Simulation summary

crystal	symmetry	case	experimental value	functional	remark	result
RuPt intermetallic	R-3m	(10-11) surface plane, 7.0 Å thin film	-	DFT-r2SCAN	-	E_surf 2.35 J/m^2
gold indium antimonide (Au3In4Sb2)	Immm	(010) surface plane, 4.7 Å thin film	-	DFT-HSE06	doubtful	D(E) averaged from about 0.2 eV below to about 0.2 eV above E_F 0.262 states/eV per atom
yttrium palladium silicide (YPd2Si2)	-	(100)-oriented slab, around 8 Å in thickness	-	DFT-r2SCAN	-	work function Φ 4.35 eV
titanium zinc antimonide (Ti2ZnSb3)	P-4m2	V(Ti) (q = 0), 24 atoms per supercell, pure elements as reference	-	MACE-MPA-0 (machine-learned potential)	-	E_form 1.97 eV
magnesium molybdenum nitride (Mg3MoN4)	C2/m	(001) surface plane, 12.1 Å thin film	-	SevenNet-l3i5+D3(BJ) (machine-learned potential)	-	E_surf 1.14 J/m^2
FeGa5 intermetallic	I4/mcm	Pt(Fe), 1-in-8 replacement	-	BEEF-vdW	-	D(E) averaged from about 0.4 eV below to about 0.4 eV above E_F 0.539 states/eV per atom; DOS spin polarization near E_F -33.47 %; M_tot per cell 7.259 μB; maximum site-projected spin moment 1.193 μB
tungsten aluminum oxide (WAlO4)	P2_1/c	-	WAlO4 (C2/m): volume 9.78 Å³/atom (diffraction)	PET-OMAD-S (machine-learned potential)	-	cell volume per atom 10.1 Å³/atom
indium gallium phosphide (In2GaP3)	Pmm2	V(In) (q = 0) (site 1 of 3), 24 atoms per supercell, pure elements as reference	-	AM05	doubtful: it includes the strain energy of another functional's geometry	E_form 3.97 eV
titanium iridium cobalt silicide (TiIrCoSi)	F-43m	(110) surface plane, 8.3 Å thin film	-	HSE12s	not the ground state; doubtful	net magnetic moment μ 0.04 μ_B/atom
strontium lanthanum platinum arsenide (SrLaPt2As2)	P-3m1	(11-20) surface plane, 8.6 Å thin film	-	BEEF-vdW	-	calculated energy band gap 0.00 eV
Ba2Cu3BiO6	P4/mmm	(101) surface, 7.3 Å film	-	DFT-PBEsol	-	work function Φ 3.34 eV
Rb5CoTeO2	P4/mmm	Cs substituting for Rb (10-fold site), 1 in 20	-	DFT-HSE06	doubtful	calculated largest energy gap near the Fermi level 1.855 eV